Computed values

PBEsol run on ordered W₀.₅Mo₀.₅O₃, two-dimensional crystal, +1.6% equibiaxial in-plane strain finished: hole mass (harmonic mean over directions) = 1.233 m_e, energy relative to the unstrained cell = 4.937 meV/atom, mean in-plane stress, positive in tension = 3.217 N/m
PET-OMat-S (machine-learned potential) run on Hf3Co4Al (R-3m) finished: lowest optical phonon at the zone centre (negative if imaginary) = 97.33 cm⁻¹
PBEsol run on Co2Pd3Ni (C2/m) finished: net moment = 0.92 μB/atom
BEEF-vdW run on SnSi7C2Ge6 (R3m) finished: energy of formation = 0.26 eV/atom
revTPSS run on GaAlCuCo₂Ti (Amm2) finished: density of states within about 0.4 eV of the Fermi level = 0.594 states/eV per atom
MEAM (force field) run on V11Co (Immm) finished: bulk modulus = 158 GPa
PBEsol run on α-cobalt metal (P6₃/mmc), magnetic ordering: 90° spiral finished: largest spin moment on one atom = 1.288 μB; vs lab value: Co (P63/mmc): ordered moment = 1.71 μB (powder, for Co)
HSE06+D3 run on indium(II) sulfide (InS) (P6₃/mmc), under 8 GPa finished: volume = 22.7 Å³/atom; vs lab value: InS (Pnnm) at ambient pressure: volume = 23.29 Å³/atom (diffraction)
r2SCAN run on Hg₃S₂Se (P4̄m2), 44% unlike-species pairs, P4̄m2 ordering finished: energy of formation = -0.21 eV/atom
r2SCAN run on AuMgSb (F4̄3m), biaxial ε_∥ = +1%, (001) plane finished: lowest optical phonon at the zone centre (negative if imaginary) = 116.7 cm⁻¹
r2SCAN run on NiLuLiSi (F4̄3m) finished: density = 7.902 g/cm³, mean distance to the nearest neighbour = 2.637 Å, lattice constant a = 6.090 Å, mean distance from the Lu site to its 8 nearest neighbours = 2.637 Å
r2SCAN run on Cu₃Pt (Pm3̄m) finished: lowest optical phonon at the zone centre (negative if imaginary) = 141.7 cm⁻¹
r²SCAN+SOC run on La4Y2Ge3Se3 (C2/m) finished: volume = 28.5 Å³/atom
PET-MAD-S 1.6 (machine-learned potential) run on SrBaGe₂Se₄ (P2/m) (remark: without LO-TO splitting) finished: top optical phonon = 171 cm-1
PBEsol run on ordered Si₀.₅Ge₀.₅ (P6̄m2) finished: volume = 21.2 Å³/atom
CAM-B3LYP run on SnGeSi6 (I-4) finished: calculated band gap = 3.61 eV
r2SCAN run on Y2ScZn6Al6 (Fmmm) finished: energy of formation = -0.42 eV/atom
r2SCAN run on ZnCd₅S₃Se₃ (P3m1), biaxial ε_∥ = -2.25%, (101̄0) plane finished: lattice constant c = 20.23 Å, density = 5.185 g/cm³, mean distance to the nearest neighbour = 2.517 Å, shortest distance from Zn to its first shell of neighbours = 2.431 Å, longest distance from Zn to its first shell of neighbours = 2.547 Å, strain normal to the (10-10) plane = 2.645 %
OFR2 run on Sr2Pt4AgSb3 (P-4m2), -3% uniaxial strain along [001] finished: volume = 22.3 Å³/atom
r2SCAN run on Al₈W (I4/mmm), biaxial ε_∥ = -1%, (001) plane finished: volume = 15.4 Å³/atom
PBEsol run on CoOsCaC₂ (I4̄m2) finished: lowest optical phonon at the zone centre (negative if imaginary) = 91.00 cm⁻¹
AM05 run on Mg₂BaO₃ (Immm) finished: hole mass (harmonic mean over directions) = 0.889 m_e
r2SCAN run on MnNi₃La₂Si₄ (P4̄m2), in the La₂Ni₃MnGe₄ lattice finished: bulk modulus = 87 GPa
PET-MAD-S 1.6 (machine-learned potential) run on ZrAgAl (P-62m) finished: bulk modulus = 114 GPa